{"formula": "La₆Ge₂RuS₁₄", "sg": "P3, trigonal", "xc": "HSE06", "computed minimum vertical gap between the valence and conduction bands [eV]": 2.21, "computed electronic band gap Eg with SOC included [eV]": 2.20}
{"formula": "Rb₂UNbO₆ (rubidium uranium niobium oxide)", "sg": "Fm-3m, cubic", "xc": "HSE06", "computed minimum vertical gap between the valence and conduction bands [eV]": 3.58}
{"formula": "CsH (cesium hydride)", "sg": "Cmcm, orthorhombic", "xc": "HSE06", "computed minimum vertical gap between the valence and conduction bands [eV]": 3.55, "computed electronic band gap Eg with SOC included [eV]": 3.46, "lab value": "CsH (Fm-3m): band gap 4.4 eV (at zero pressure)"}
{"formula": "RaCuCmS₃", "sg": "Cmcm, orthorhombic", "xc": "HSE06", "computed minimum vertical gap between the valence and conduction bands [eV]": 2.41, "computed electronic band gap Eg with SOC included [eV]": 2.14}
{"formula": "Bi₂AlS₄Cl", "sg": "C2/m, monoclinic", "xc": "HSE06", "computed minimum vertical gap between the valence and conduction bands [eV]": 2.55, "computed electronic band gap Eg with SOC included [eV]": 2.14, "computed direct gap Eg,dir with spin-orbit coupling included [eV]": 2.25}
{"formula": "W₃MoSe₈ (tungsten molybdenum selenide)", "sg": "P-6m2, hexagonal", "xc": "HSE06", "computed minimum vertical gap between the valence and conduction bands [eV]": 1.63, "computed electronic band gap Eg with SOC included [eV]": 1.34, "computed direct gap Eg,dir with spin-orbit coupling included [eV]": 1.37}
{"formula": "Rb₂BaMo₂O₈ (rubidium barium molybdenum oxide)", "sg": "R-3m, rhombohedral", "xc": "GW (G0W0@r2SCAN)", "computed minimum vertical gap between the valence and conduction bands [eV]": 7.48, "renormalisation factor Z at the valence-band maximum": 0.76, "QP renormalization factor Z_CBM": 0.81, "computed electronic band gap Eg with SOC included [eV]": 7.37, "computed direct gap Eg,dir with spin-orbit coupling included [eV]": 7.47, "lab value": "optical gap 4.4 eV (UV/Vis-NIR absorption edge)"}
{"formula": "CsZnRuF6", "sg": "Imma", "xc": "r²SCAN", "computed minimum vertical gap between the valence and conduction bands [eV]": 0.82}